Simulation summary

crystal & symmetry & case & theory & remark & result & experiment \\
\hline
orthorhombic Cs₂HoF₅ (110) surface & Pnma & - & band alignment in G0W0 (on r2SCAN's bands) & about 1.2 eV less on a face of like energy; 4f levels left out & ionisation energy of the most stable surface (G₀W₀) 10.23 eV; EA (G0W0, most stable surface) -0.41 eV & - \\
tetragonal RaCa₃Ti₄O₁₂ (100) surface & I4mm & - & band alignment in G0W0 (on r2SCAN's bands) & from the mean of two faces 2.6 eV apart; about 1.2 eV more on a face of like energy; a learned potential puts a cut that couldn't be used 0.12 J/m² lower & ionisation energy of the most stable surface (G₀W₀) 6.00 eV; electron affinity from one-shot GW 1.80 eV & - \\
orthorhombic Ba₂SiS₄ (001) surface & Pnma & - & band alignment in G0W0 (on r2SCAN's bands) & - & ionisation energy of the most stable surface (G₀W₀) 5.85 eV; electron affinity from one-shot GW 0.97 eV & - \\
rhombohedral Al₄C₃ (0001) surface & - & - & band alignment in G0W0 (on r2SCAN's bands) & - & ionisation energy of the most stable surface (G₀W₀) 5.00 eV; electron affinity from one-shot GW 2.60 eV & - \\
monoclinic IrP₂ (100) surface & P2₁/c & - & band alignment in G0W0 (on r2SCAN's bands) & - & ionisation energy of the most stable surface (G₀W₀) 5.97 eV; electron affinity from one-shot GW 4.76 eV & - \\
MgAl2SiN4 & Pmn21 & (010) surface & band alignment in G0W0 (on r2SCAN's bands) & about 0.6 eV less on a face of like energy & ionisation energy of the most stable surface (G₀W₀) 7.31 eV; electron affinity from one-shot GW 0.87 eV & - \\
monoclinic Tl₂ZrTe₃ (001) surface & P2₁/m & - & band alignment in G0W0 (on r2SCAN's bands) & - & ionisation energy of the most stable surface (G₀W₀) 4.26 eV; electron affinity from one-shot GW 3.79 eV & - \\
monoclinic CdC₆O₄N₁₀H₈ (001) surface & C2/c & - & band alignment in G0W0 (on r2SCAN's bands) & - & ionisation energy of the most stable surface (G₀W₀) 7.47 eV; EA (G0W0, most stable surface) -0.05 eV & - \\
fergusonite LuNbO₄ (010) surface & - & - & band alignment in G0W0 (on r2SCAN's bands) & - & ionisation energy of the most stable surface (G₀W₀) 8.94 eV; EA (G0W0, most stable surface) 3.25 eV & - \\
Sm3ErO6 & Ia-3 & (111) surface & G0W0@r2SCAN, with the vacuum from r2SCAN & 4f levels left out & ionisation energy of the most stable surface (G₀W₀) 7.23 eV; EA (G0W0, most stable surface) 1.60 eV & - \\
KBaPO4 & Pnma & (101) surface & band alignment in G0W0 (on r2SCAN's bands) & about 1.2 eV less on a face of like energy & ionisation energy of the most stable surface (G₀W₀) 7.79 eV; electron affinity from one-shot GW -0.58 eV & - \\
tetragonal HfGeO₄ (001) surface & I4₁/a & - & band alignment in G0W0 (on r2SCAN's bands) & - & ionisation energy of the most stable surface (G₀W₀) 9.38 eV; EA (G0W0, most stable surface) 2.47 eV & - \\
rhombohedral Rb₂LiGaF₆ (01-12) surface & R-3m & - & band alignment in G0W0 (on r2SCAN's bands) & - & ionisation energy of the most stable surface (G₀W₀) 10.21 eV; EA (G0W0, most stable surface) -1.35 eV & - \\
orthorhombic Li₂CdCl₄ (110) surface & Imma & - & band alignment in G0W0 (on r2SCAN's bands) & - & ionisation energy of the most stable surface (G₀W₀) 9.45 eV; electron affinity from one-shot GW 2.90 eV & - \\
BaMg2Cl6 & P-31m & (10-11) surface & band alignment in G0W0 (on r2SCAN's bands) & about 0.4 eV less on a face of like energy & ionisation energy of the most stable surface (G₀W₀) 10.08 eV; EA (G0W0, most stable surface) 1.40 eV & - \\
monoclinic SiTeS (100) surface & P2₁/c & - & band alignment in G0W0 (on r2SCAN's bands) & - & ionisation energy of the most stable surface (G₀W₀) 6.35 eV; EA (G0W0, most stable surface) 3.65 eV & - \\
orthorhombic BaY₂MgO₅ (100) surface & Pnma & - & band alignment in G0W0 (on r2SCAN's bands) & about 0.5 eV less on a face of like energy & ionisation energy of the most stable surface (G₀W₀) 6.24 eV; EA (G0W0, most stable surface) 0.51 eV & - \\
orthorhombic Ho(TeO₃)Cl (010) surface & Pnma & - & band alignment in G0W0 (on r2SCAN's bands) & 4f levels left out & ionisation energy of the most stable surface (G₀W₀) 8.88 eV; EA (G0W0, most stable surface) 2.65 eV & - \\
defect chalcopyrite HgGa₂S₄ (100) surface & I-4 & - & band alignment in G0W0 (on r2SCAN's bands) & about 0.6 eV less on a face of like energy & ionisation energy of the most stable surface (G₀W₀) 8.03 eV; electron affinity from one-shot GW 5.00 eV & - \\
zinc-blende CdTe (110) surface & F-43m & - & band alignment in G0W0 (on r2SCAN's bands) & - & ionisation energy of the most stable surface (G₀W₀) 6.30 eV; electron affinity from one-shot GW 4.52 eV & ionisation energy 5.78 eV ((110) face); CdTe (F-43m): electron affinity 4.28 eV \\
monoclinic BaBe(PO₄)F (010) surface & Cc & - & band alignment in G0W0 (on r2SCAN's bands) & - & ionisation energy of the most stable surface (G₀W₀) 9.64 eV; EA (G0W0, most stable surface) -0.15 eV & - \\
pyrite-type GeN₂ (100) surface & - & - & band alignment in G0W0 (on r2SCAN's bands) & - & ionisation energy of the most stable surface (G₀W₀) 6.54 eV; electron affinity from one-shot GW 2.48 eV & - \\
orthorhombic BaLu₂O₄ (001) surface & Pnma & - & band alignment in G0W0 (on r2SCAN's bands) & about 1.8 eV less on a face of like energy & ionisation energy of the most stable surface (G₀W₀) 6.30 eV; EA (G0W0, most stable surface) 0.92 eV & - \\
triclinic K₂(NO₂)(NO₃) & P-1 & (11-1) face & G0W0@r2SCAN, with the vacuum from r2SCAN & about 0.7 eV less on a face of like energy & ionisation energy of the most stable surface (G₀W₀) 8.04 eV; electron affinity from one-shot GW 0.78 eV & - \\